Computed values

GW (G0W0 from PBE) predicts that antifluorite sodium telluride has a computed band gap of 3.49 eV.
As measured, unstrained LiI (Fm-3m) has an optical gap of 5.94 eV (lowest exciton peak). DFT-PBE predicts that LiI (Cmcm) (on the lattice of InI) has a computed band gap of 2.99 eV.
Experimentally, KCl (Fm-3m) has a band gap of 8.4 eV (direct). GW (G0W0 from PBEsol) predicts that rock-salt KCl (Fm-3m) has a computed band gap of 8.04 eV.
In experiments on In0.5Ga0.5N (alloy, wurtzite, P63mc), the band gap is 1.75 eV (film, 295 K, optical absorption). DFT (LDA) predicts that tetragonal InGaN2 (#115) has a computed band gap of 0.50 eV.
HSE06@PBE predicts that tetragonal HgAl2Se4 (#82) (fixed HgAl2S4 cell) has a computed band gap of 2.59 eV.
DFT-PBE predicts that rock-salt TiC (Fm-3m) (+2.4% biaxial strain in the (001) plane) has a computed band gap of 0.00 eV.
In the lab, C (diamond, Fd-3m) at ambient pressure shows a band gap of 5.5 eV (300 K). SCC-DFTB (tight binding) gives cubic diamond (carbon) (P = 4 GPa) a computed band gap of 6.99 eV.
TPSS gives trigonal GaBNP (#156) (ε_biax = +1.2% in the (0001) plane) a computed band gap of 0.44 eV.